Crystal & Symmetry & Case & Theory & Remark & Result & experimental value \\
\hline
Ge$_{2}$Mo$_{6}$P & P$\bar{6}$2m & - & r2SCAN & - & density of states within about 0.2 eV of the Fermi energy 0.714 states/eV per atom & - \\
AlCZr$_{2}$ & R$\bar{3}$m & - & r2SCAN & - & density of states within about 0.2 eV of the Fermi energy 0.294 states/eV per atom; average electron speed at the Fermi level 5.482 10⁵ m/s; direction-averaged Drude plasma frequency 3.996 eV; ħω_p,ab 4.624 eV; ħω_p,c 2.268 eV; ⟨ρλ⟩ (orientational average) 18.96 10⁻¹⁶ Ω m² & - \\
GaAl2As3 & C222 & on the lattice of GaAl2P3 & B3PW91 & - & computed band gap 2.33 eV & - \\
F$_{8}$SrY$_{2}$ & C2/m & -1% uniaxial strain along [001] & r2SCAN & - & E$_{strained}$ − E$_{unstrained}$ 0.587 meV atom⁻¹; σ$_{uniaxial}$ (tensile > 0) -1.438 GPa & - \\
GeN$_{2}$OSi & Cm & - & PBEsol & - & cell volume per atom 12.9 Å3/atom & - \\
Ta3Te & Pm-3n & - & r2SCAN & - & formation enthalpy 0.04 eV per atom & - \\
Sc2GaAl2N5 & R3m & on the lattice of Sc2InAl2N5 & GW (G0W0@r2SCAN) & - & computed lowest direct band-gap energy E$_{dir}$ 2.878 eV & - \\
AgLiO & F$\bar{4}$3m & - & LDA & without LO-TO splitting & highest optical phonon frequency at Γ 264 cm-1 & - \\
vacancy-ordered layered perovskite Bi$_{2}$Br$_{9}$Cs$_{3}$ & - & -1.5% biaxial strain in the (0001) plane & HSE06 & - & computed band gap 3.35 eV & Bi2Br9Cs3 (P-3m1): optical gap = 2.84 eV (at the exciton peak, at room temperature, by spectroscopic ellipsometry, on a single crystal) \\
F$_{3}$Li$_{2}$Na & I4/mmm & - & AFQMC & - & cohesive energy per atom 4.215 eV per atom & - \\
CaHgBr2 & R-3m & - & r2SCAN & without LO-TO splitting & highest optical phonon frequency at Γ 233 cm-1 & - \\
cubic Ca2Sn & Fm-3m & -2% uniaxial strain along [001] & HSE06 & - & computed band gap 0.99 eV & unstrained Ca2Sn (Pnma): band gap = 0.9 eV (298 K, from conductivity slope or optical absorption edge, not stated which) \\
Sc3AlN4 & C2/m & - & HSEsol & - & computed band gap 1.28 eV & - \\
Nd$_2$PtCu & Amm2, No. 38 & - & r2SCAN+SOC & - & computed band gap 0.00 eV & - \\
AgCuS$_{4}$TiZn & I$\bar{4}$ & - & rSCAN & doubtful: it includes the strain energy of another functional's geometry & formation enthalpy -0.87 eV per atom & - \\
Al$_{2}$As$_{2}$GaP & I$\bar{4}$m2 & +3.6% biaxial strain in the (001) plane & PBEsol & - & cell volume per atom 22.7 Å3/atom & - \\
In$_{2}$Ti$_{5}$W & I4/mmm & - & r2SCAN+SOC & - & formation enthalpy -0.18 eV per atom & - \\
Al$_{3}$BP$_{4}$ & P$\bar{4}$m2 & on the lattice of Ga3BP4 & DD-RSH-CAM & - & computed lowest direct band-gap energy E$_{dir}$ 1.808 eV & - \\
CoMn$_{3}$ & Pm$\bar{3}$m & - & RPA@r2SCAN & doubtful & formation enthalpy 0.07 eV per atom & - \\
MoNbSi$_{4}$V$_{2}$ & Pmm2 & - & PBEsol & - & B$_{0}$ 183 GPa & - \\
In3AlAs2SbP & Cm & - & r2SCAN & - & cell volume per atom 27.8 Å3/atom & - \\
C15 Co$_{2}$Zr & Fd$\bar{3}$m & +1.6% uniaxial strain along [001] & LDA & - & cell volume per atom 12.8 Å3/atom & unstrained Co2Zr (Fd-3m): volume = 13.89 Å³/atom (diffraction) \\
CuAl2-type Ta2Ni & I4/mcm & -1% biaxial strain in the (100) plane & r2SCAN & - & lattice constant c 4.794 Å; calculated density 15.23 g/cc; mean nearest-neighbour (NN) spacing 2.539 Å; distance from tantalum to the closest atom in its first coordination shell 2.610 Å; longest Ta–neighbour distance in the first coordination sphere 3.319 Å; out-of-plane strain normal to (100) 0.924 % & unstrained Ta2Ni (I4/mcm): a = 6.197, c = 4.86 Å (diffraction) \\
chalcopyrite CuInTe$_{2}$ & - & - & PET-OMAD-S (machine-learned potential) & - & cell volume per atom 29.7 Å3/atom & volume = 29.33 Å³/atom (diffraction) \\
YNi2GeAs & I4mm & on the lattice of YNi2GeP & HSE06 & without LO-TO splitting & highest optical phonon frequency at Γ 293 cm-1 & - \\
MgO4 & P2/m & - & rVV10 & - & density of states within about 0.2 eV of the Fermi energy 0.573 states/eV per atom & - \\
Al$_{2}$GaNP$_{2}$ & Imm2 & at 4.5 GPa & PBEsol & - & cell volume per atom 16.1 Å3/atom & - \\
Cu$_{2}$PdTi & P4/mmm & - & r2SCAN+rVV10 & - & net magnetization 0.40 Bohr magnetons per atom & - \\
cubic perovskite BaNbO$_{3}$ & Pm$\bar{3}$m & - & r2SCAN & - & Poisson's ratio from the Hill-averaged bulk and shear moduli 0.272; longitudinal acoustic velocity (polycrystalline average) 6.888 km/s; isotropic aggregate V$_{S}$ 3.853 km/s; θ$_{D}$ from elastic constants 532.8 K & - \\
Mg3Ga2O6 & R3m & - & PBEsol & - & electron band mass 0.28 m_0 & - \\
Ga$_{4}$O$_{7}$Sr & C2/c & - & HSE06 & - & computed band gap 4.35 eV & - \\
Ca$_{2}$CoNiP$_{4}$Pd$_{2}$ & C222 & - & HISS & - & density of states within about 0.4 eV of the Fermi energy 0.248 states/eV per atom; spin polarization near E$_{F}$ -3.11 %; largest local magnetic moment (spin contribution) 1.881 μB & - \\